DFT results

ThC (Cmcm); r²SCAN; volume 19.4 Å³ per atom [observed: ThC (Fm-3m): volume 24.46 Å³/atom (diffraction)]